{"compound": "LaHfSbO6", "space_group": "P312", "system": "ε_biax = +0.5% in the (11-20) plane", "method": "DFT (r2SCAN)", "average volume per atom [Å³/atom]": 14}
{"compound": "BaBiO3", "space_group": "Pm-3m", "experiment": "BaBiO3 (C2/m): volume = 16.51 Å³/atom (diffraction)", "method": "MACE-MPA-0 (machine-learned potential)", "average volume per atom [Å³/atom]": 17}
{"compound": "MoPt2Se5Te", "space_group": "Cm", "system": "+1.5% axial strain in the [010] direction", "method": "rev-vdW-DF2", "average volume per atom [Å³/atom]": 23}
{"compound": "Hf5RhRu4", "space_group": "P4/mmm", "system": "+1% biaxial strain in the (001) plane", "method": "DFT-PBEsol", "average volume per atom [Å³/atom]": 17}
{"compound": "VIr4Si5", "space_group": "P3m1", "method": "MACE-MPA-0 (machine-learned potential)", "average volume per atom [Å³/atom]": 16}
{"compound": "C4Cl3CoO4Si", "space_group": "R3", "system": "at 4.5 GPa", "method": "rVV10", "average volume per atom [Å³/atom]": 15}
{"compound": "La6UO12", "space_group": "R-3", "experiment": "volume = 16.62 Å³/atom (diffraction)", "method": "DFT (r2SCAN)", "average volume per atom [Å³/atom]": 17}
{"compound": "TiTaCo2Al4", "space_group": "Pmm2", "system": "ε_biax = +0.75% in the (010) plane", "method": "PET-OMat-S (machine-learned potential)", "average volume per atom [Å³/atom]": 14}
{"compound": "K7Ag5Sb4O16", "space_group": "P2", "method": "DFT-PBEsol", "average volume per atom [Å³/atom]": 15}
{"compound": "Au2SnSb2", "space_group": "R-3m", "system": "ε_biax = +3% in the (0001) plane", "method": "DFT (r2SCAN)", "average volume per atom [Å³/atom]": 24}
{"compound": "C2F6Hg2O6Se2", "space_group": "P-1", "system": "pressurized to 1.5 GPa", "method": "r2SCAN+D4", "average volume per atom [Å³/atom]": 14}
{"compound": "Co4RhNiAl6", "space_group": "Imm2", "system": "+0.5% axial strain in the [001] direction", "method": "DFT-PBEsol", "average volume per atom [Å³/atom]": 12}